DFT results

[DFT (r2SCAN)] Mn2Fe3Co7Ga2 (R-3m, #166): volume = 11.4 Å³ per atom
[r2SCAN+D4] Zn4GeSb4 (P-43m): volume = 26.2 Å³ per atom
[DFT (r2SCAN)] NdZn11 (Pm-3m, #221): volume = 15.9 Å³ per atom [lab value: NdZn11 (I41/amd): volume 16.07 Å³/atom (diffraction)]
[DFT (r2SCAN)] Sr3O2(SO4) (P-1, #2): volume = 15.5 Å³ per atom
[r2SCAN+U] Cr2GeO5 (C2/c, #15): volume = 9.8 Å³ per atom
[DFT (r2SCAN)] AgUO4 (Cmmm, #65): volume = 13.9 Å³ per atom
[r2SCAN+rVV10] ZnIn2P2Te (Imm2): volume = 26.2 Å³ per atom
[DFT (r2SCAN)] Fe3Al3Ge4 (Im-3m, #229): volume = 15.1 Å³ per atom
[DFT (r2SCAN)] Mo3Ge2 (C2/m, #12): volume = 15.3 Å³ per atom
[r2SCAN+U+rVV10] Cu2CoSbO5 (C2/m, #12): volume = 12.0 Å³ per atom
[DFT (r2SCAN)] YSc2Ge (Cmcm, #63): volume = 23.7 Å³ per atom
[DFT (r2SCAN)] Ag3PdGaO4 (P2/m): volume = 13.5 Å³ per atom
[r2SCAN+rVV10] GeSe2 (P-3m1, #164): volume = 23.0 Å³ per atom
[DFT (r2SCAN)] CaAgCuCl4 (P2_1/c, #14): volume = 24.4 Å³ per atom
[DFT (r2SCAN)] CuSc2TaN4 (P21/m): volume = 11.9 Å³ per atom
[DFT (r2SCAN)] In2C (P-3, #147): volume = 22.3 Å³ per atom